DFT-r2SCAN gives an atomically thin sheet of Bi₂In₂As₃Br₃ a calculated widest DOS gap near the Fermi level E_F of 0.747 eV and a calculated energy gap between occupied and unoccupied states of 0.747 eV.
HSEsol gives tetragonal silver indium disulfide a calculated widest DOS gap near the Fermi level E_F of 1.367 eV and a calculated energy gap between occupied and unoccupied states of 1.367 eV. Measurements on it find a band gap of 1.87 eV (300 K).
HSE06@PBE predicts that B-Ta2O5 (space group C2/c) has a calculated widest DOS gap near the Fermi level E_F of 5.006 eV and a calculated energy gap between occupied and unoccupied states of 5.006 eV. In the lab, Ta2O5 (phase not stated) shows a band gap of 3.9 eV.
HSE06@PBE predicts that a neutral gallium antisite on the boron site (GaB) in monoclinic GaB₂AsSb₂ (space group Cm) (calculated in a cell of 30 atoms) has a calculated widest DOS gap near the Fermi level E_F of 0.979 eV and a calculated energy gap between occupied and unoccupied states of 0.979 eV.
r2SCANh predicts that Zn substituting for Al (site 3 of 3) in InAlSe2 (space group Cm) (11.1% Zn) has a calculated widest DOS gap near the Fermi level E_F of 1.189 eV, a calculated energy gap between occupied and unoccupied states of 0.550 eV, a cell spin magnetic moment of 1 μB and a maximum local spin moment of 0.099 μB.
DFT-PBE predicts that a substitutional magnesium impurity at the zinc site (MgZn) in wurtzite zinc telluride (space group P6₃mc) (+0.8% (0001) epitaxial strain, dopant fraction 1/18) has a calculated widest DOS gap near the Fermi level E_F of 1.113 eV and a calculated energy gap between occupied and unoccupied states of 1.113 eV. Experiment gives ZnTe (P63mc) a band gap of 2.3 eV (nanostructure, micro-photoluminescence of single nanowires at room temperature).
DFT-HSE06 predicts that trigonal MgZnO₂ (space group P3m1) has a calculated widest DOS gap near the Fermi level E_F of 3.352 eV and a calculated energy gap between occupied and unoccupied states of 3.352 eV. Measurements on Mg0.5Zn0.5O (alloy) find a band gap of 4.5 eV (film, metastable solid solution).
DFT-PBE predicts that a substitutional tin impurity at the gallium site (SnGa) in α-gallium sesquioxide (1 in every 16 substituted) has a calculated widest DOS gap near the Fermi level E_F of 2.242 eV and a calculated energy gap between occupied and unoccupied states of 0.000 eV. In the lab, undoped Ga2O3 (α, corundum, R-3c) shows a band gap of 5.1 eV.
DFT (LDA) gives a neutral germanium antisite on the silicon site (GeSi) in monoclinic Mg₂GeSiN₄ (space group P2₁) (calculated in a cell of 32 atoms) a calculated widest DOS gap near the Fermi level E_F of 3.598 eV and a calculated energy gap between occupied and unoccupied states of 3.598 eV.
PBEsol+D3(BJ) predicts that a neutral antimony vacancy defect (VSb) (next to 1 Se and 5 Te) in a sheet of Sb₄SeTe₅ (calculated in a cell of 20 atoms) has a calculated widest DOS gap near the Fermi level E_F of 0.334 eV and a calculated energy gap between occupied and unoccupied states of 0.000 eV.
SCAN predicts that monoclinic ScInSi₂O₇ (space group C2) has a calculated widest DOS gap near the Fermi level E_F of 4.263 eV and a calculated energy gap between occupied and unoccupied states of 4.263 eV.
HSE06@PBE predicts that monoclinic BaMgF₂Cl₂ (space group Cm) has a calculated widest DOS gap near the Fermi level E_F of 6.621 eV and a calculated energy gap between occupied and unoccupied states of 6.621 eV.